Simulation summary

When MgCdZnO3 (P3m1) is calculated with PBE+D3(BJ) (remark: doubtful), the direction-averaged hole mass mh (harmonic mean) is 1.087 m₀.
We ran PET-OMAD-S+D3(BJ) (machine-learned potential) on sulfur (#152) (+1.5% (0001) biaxial strain) (remark: doubtful: it relaxed to a cell whose proportions differ from the given one's by over 8%) and found that its atomic volume is 20.8 Å^3/atom. When unstrained S (Fddd) is measured, the volume is 26.15 Å³/atom (293 K, diffraction).